CrGeON (Pmc2₁) by r2SCAN → max. atomic-sphere spin moment ms 3.02 μB, energy difference E_non-AM − EAM between the most stable non-altermagnetic and altermagnetic orders -120 meV per magnetic atom
FeIrZn (Cmcm) by r2SCAN → Fe 3d PDOS per atom integrated over occupied states 6.6, centre of gravity of the occupied Fe 3d states with respect to the Fermi energy -3.52 eV, Ir 5d PDOS per atom integrated over occupied states 8.3, centre of gravity of the occupied Ir 5d states with respect to the Fermi energy -3.20 eV, Zn 3d PDOS per atom integrated over occupied states 10, centre of gravity of the occupied Zn 3d states with respect to the Fermi energy -7.58 eV
MnAsO4 (Cmmm) by r2SCAN+U → calculated band gap Eg 2.35 eV
Sc₂Zr₃ (R3̄m) by r2SCAN → unscreened Drude plasma energy 3.44 eV, lowest principal unscreened plasma frequency 2.73 eV, lowest bulk plasmon energy 7.32 eV, localized surface plasmon resonance quality factor −ε1/ε2 at 633 nm 0.26, total solar absorptance of an opaque surface 38 %, visible transmittance T_vis at a film thickness of 10 nm 28 %
Gd3Ni2 (C2/m) by r2SCAN → mean atomic volume 23.1 Å^3/atom [experimental value: volume = 23.18 Å³/atom (293 K, diffraction)]
MgTlSb (Pnma) by r2SCAN+rVV10 → 11 component of the elastic stiffness tensor in Voigt notation 53.1 GPa, 12 component of the elastic stiffness tensor in Voigt notation 23.0 GPa, 13 component of the elastic stiffness tensor in Voigt notation 27.5 GPa, 22 component of the elastic stiffness tensor in Voigt notation 65.7 GPa, 23 component of the elastic stiffness tensor in Voigt notation 31.8 GPa, 33 component of the elastic stiffness tensor in Voigt notation 55.4 GPa
Ca₅Cu₂Sn (I4/mcm) by r2SCAN → intraband plasma frequency 1.77 eV, RMS Fermi velocity 3.05 ×10⁵ m/s, bulk resistivity × electron mean free path 51.2 ×10⁻¹⁶ Ω m², minimum unscreened plasma frequency 1.72 eV, maximum plasma frequency 1.88 eV, electrical resistivity times electron mean free path (ρ·λ) for transport along the best axis 48.4 ×10⁻¹⁶ Ω m²
B2 TiOs (Pm3̄m) by r2SCAN → D(EF) with spin-orbit interaction 0.16 per eV per atom, cohesive energy including spin-orbit coupling 7.02 eV/atom
Y₁₀Ge₃Sb₃ (P6̄2m) by r2SCAN → imaginary part of the interband dielectric function at 3 eV 12, imaginary part of the interband dielectric function at 5 eV 11
SrNiSn3 (I4mm) by r2SCAN → worst-axis ρ0λ 23.0 ×10⁻¹⁶ Ω m²
In₃GaO₆ (R3̄) by r2SCAN → r2SCAN Eg w/o SOC 2.03 eV
Ba₂Zn₃Al₄Ge (P4̄m2) by r2SCAN → Ge 4s PDOS per atom integrated over occupied states 1.4, centre of gravity of the occupied Ge 4s states with respect to the Fermi energy -8.59 eV, Ge 4p PDOS per atom integrated over occupied states 3.2, centre of gravity of the occupied Ge 4p states with respect to the Fermi energy -3.18 eV
K₂PuCl₄F₂ (C2/m) by r2SCAN+rVV10 shifted to the HSE06 gap → refractive index n for 589 nm light polarised at 45° to the c axis 1.65, index of refraction at 589 nm along a principal axis tilted 36° from a 1.72, n (E ∥ b, λ = 589 nm) 1.78
Rb₂BaUSe₄ (P2/m) by HSE06 → calculated minimum vertical gap between the valence and conduction bands 2.52 eV
Ti2FeNi (Fm-3m) by r2SCAN → imaginary part of the interband dielectric function at 3 eV 21, imaginary part of the interband dielectric function at 5 eV 13
Sc2MgHfP4 (P2/m) by r2SCAN → D(EF) with spin-orbit interaction 0.11 per eV per atom, cohesive energy including spin-orbit coupling 5.02 eV/atom